{"compound": "RuPdAs", "space_group": "F-43m", "system": "(110) surface, 8.1 Å film", "method": "HSEsol+SOC", "computed bandgap energy [eV]": 0.00}
{"compound": "HfNi2Si3", "space_group": "C2/m", "system": "neutral Hf interstitial, 48-atom cell", "method": "r²SCAN+rVV10", "N(E) within ~0.4 eV of EF [states/eV per atom]": 0.402}
{"compound": "Sb3AsS6", "space_group": "P21/m", "system": "sheet, 1 layer", "method": "DFT-LDA", "ionisation energy [eV]": 5.49}
{"compound": "MgCoAs", "space_group": "Pnma", "system": "(110) slab, t_film = 8.4 Å", "method": "DFT (r2SCAN)", "remark": "doubtful", "surface energy per unit area [J m-2]": 1.26}
{"compound": "B3NPAs", "space_group": "Cm", "system": "neutral N-on-As antisite, relative to the pure elements, supercell of 24 atoms", "method": "OFR2", "remark": "doubtful: it includes the strain energy of another functional's geometry", "E_f [eV]": -0.71}
{"compound": "HfNb2VC4", "space_group": "I4/mmm", "system": "(100) slab, t_film = 11.1 Å", "method": "r²SCAN+SOC", "computed bandgap energy [eV]": 0.00}
{"compound": "WSSe", "space_group": "Pm", "system": "two-dimensional (2D) nanosheet, thickness 1 layer", "method": "HISS", "ionisation energy [eV]": 5.92}
{"compound": "Zr2PdNiCu2Ga2", "space_group": "P-4m2", "system": "Al substitutional on Ga, 1 out of 8", "method": "DFT (r2SCAN)", "a-axis length [Å]": 4.362, "c-axis lattice parameter [Å]": 6.312, "average bond length at the dopant site (14 nearest neighbors) [Å]": 2.860, "per-atom volume change ΔV/V0 [%]": 0.128}
{"compound": "Y3Ag3Si2Ge", "space_group": "P-62m", "system": "(10-10) slab, t_film = 12.1 Å", "method": "DFT (PBEsol)", "electron work function [eV]": 2.96}
{"compound": "CsPb2Cl5", "space_group": "Immm", "system": "(100) surface, 8.7 Å film", "method": "HSEsol", "ionisation energy [eV]": 7.02}
{"compound": "Ba2ZnAsSb", "space_group": "P21/m", "method": "hybrid DFT (HSE06)", "heat of formation [eV atom⁻¹]": -1.05}
{"compound": "HfRuCo2B", "space_group": "P2/m", "method": "PBEsol+DMFT", "largest persistent d-electron local moment in the paramagnet [μB]": 0.294, "largest instantaneous d-electron local moment [μB]": 1.444}
{"compound": "Ba2YZrO6", "space_group": "C2/m", "system": "Cl substitutional on O (5-fold site), 1 out of 18", "method": "HISS", "N(E) within ~0.4 eV of EF [states/eV per atom]": 0.532}
{"compound": "MgPbS2", "space_group": "R-3m", "system": "(11-20) surface, 7.8 Å film", "method": "r²SCAN+rVV10", "surface energy per unit area [J m-2]": 0.58}
{"compound": "Pb2Sn2SeTe3", "space_group": "Cm", "method": "DFT (PBEsol)", "remark": "doubtful: the gap is so narrow that the bands may be crossed or inverted", "computed bandgap energy [eV]": 0.12}
{"compound": "MgCu2SiSe3Te", "space_group": "Cm", "system": "(010) slab, t_film = 16.3 Å", "method": "hybrid DFT (HSE06)", "⟨dNN⟩ [Å]": 2.376, "distance between the top and bottom atomic planes of the slab [Å]": 16.33, "smallest interatomic separation [Å]": 2.214}
{"compound": "Ag2ZnSiO4", "space_group": "Pc", "system": "Nb substitutional on Si, 1 out of 4", "method": "DFT (r2SCAN)", "a-axis length [Å]": 5.535, "unit cell dimension b [Å]": 5.555, "c-axis lattice parameter [Å]": 8.873, "average bond length at the dopant site (4 nearest neighbors) [Å]": 1.857, "per-atom volume change ΔV/V0 [%]": 4.056}
{"compound": "GaAlTe3", "space_group": "Cc", "method": "GW (G₀W₀@HSE06)", "computed bandgap energy [eV]": 1.80}
{"compound": "PuNi2Si2", "space_group": "I4/mmm", "method": "DFT (PBEsol)", "a-axis length [Å]": 3.874, "c-axis lattice parameter [Å]": 9.687}
{"compound": "AgCu", "space_group": "Cmmm", "system": "(001) slab, t_film = 12.4 Å", "method": "DFT (r2SCAN)", "electron work function [eV]": 4.12}
{"compound": "indium(I) selenide", "space_group": "Cmcm", "system": "(001) slab, t_film = 9.0 Å", "method": "hybrid DFT (HSE06)", "N(E) within ~0.2 eV of EF [states/eV per atom]": 0.306}
{"compound": "Sn3GeSi2", "space_group": "Cm", "method": "hybrid DFT (HSE06)", "remark": "doubtful: it includes the strain energy of another functional's geometry", "heat of formation [eV atom⁻¹]": 0.12}
{"compound": "Pd13Si2", "space_group": "P-1", "system": "(100) surface, 9.7 Å film", "method": "WC", "remark": "doubtful: it includes the strain energy of another functional's geometry", "surface energy per unit area [J m-2]": 1.95}
{"compound": "Cd2Zn2S3Se", "space_group": "Fmm2", "system": "Cl substitutional on S (site 2 of 2), 1 out of 12", "method": "hybrid DFT (HSE06)", "computed largest energy gap near the Fermi level [eV]": 2.074, "computed energy separation between the highest filled and lowest empty states [eV]": 0.000}
{"compound": "ZrCl", "space_group": "P-3m1", "system": "sheet, 2 layers", "method": "HSE03", "electron work function [eV]": 4.46}
{"compound": "KNaC2", "space_group": "Pnma", "system": "(010) slab, t_film = 13.6 Å", "method": "PET-OMAD-S (machine-learned potential)", "surface energy per unit area [J m-2]": 0.43}
{"compound": "Hf2Mo2C3", "space_group": "C2/m", "method": "DFT (PBEsol)", "atomic volume [Å³ per atom]": 12.5}
{"compound": "Rb2AgAuH6", "space_group": "I4/mmm", "method": "DFT (PBEsol)", "lowest optical phonon frequency at Γ (imaginary shown as negative) [cm^-1]": 51.14}
{"compound": "ScTi3", "space_group": "P63/mmc", "method": "r²SCAN+SOC", "N(E) within ~0.4 eV of EF [states/eV per atom]": 1.127}
{"compound": "sodium hexafluorotitanate", "space_group": "P-31m", "method": "HSEsol", "computed bandgap energy [eV]": 7.09}
{"compound": "LiSbO2", "space_group": "P21/m", "method": "DFT (PBEsol)", "shear modulus (VRH average) [GPa]": 14.15, "isotropic Young's modulus in the Voigt–Reuss–Hill (VRH) scheme [GPa]": 34.85, "Poisson's ratio from the Hill-averaged bulk and shear moduli": 0.232, "vL (polycrystal) [km s⁻¹]": 2.954, "transverse acoustic velocity vT in polycrystalline form [km s⁻¹]": 1.745, "Debye temperature ΘD from the average sound velocity [K]": 236.8}
{"compound": "wolframite-type gallium tantalate", "system": "Cr substitutional on Ta, 1 out of 8", "method": "hybrid DFT (HSE06)", "computed largest energy gap near the Fermi level [eV]": 2.467, "computed energy separation between the highest filled and lowest empty states [eV]": 2.467, "net spin magnetization integrated over the cell [μB]": 1, "largest local spin magnetic moment μ_spin [μB]": 0.907, "measured": "undoped GaTaO4 (P2/c): band gap = 4.61 eV (powder, diffuse reflectance)"}